{"formula": "Al4GaInY2", "sg": "P4/mmm", "xc": "MACE-MPA-0 (machine-learned potential)", "volume [Å³ per atom]": 20.4}
{"formula": "IPdTe", "sg": "P42/mmc", "xc": "DFT (r2SCAN)", "volume [Å³ per atom]": 30.5}
{"formula": "Cr", "sg": "Im-3m", "xc": "DFT-PBEsol", "volume [Å³ per atom]": 11.1, "observed": "volume = 11.99 Å³/atom (diffraction)"}
{"formula": "BaGe7As3P9", "sg": "P1", "xc": "SevenNet-l3i5 (machine-learned potential)", "volume [Å³ per atom]": 23.1}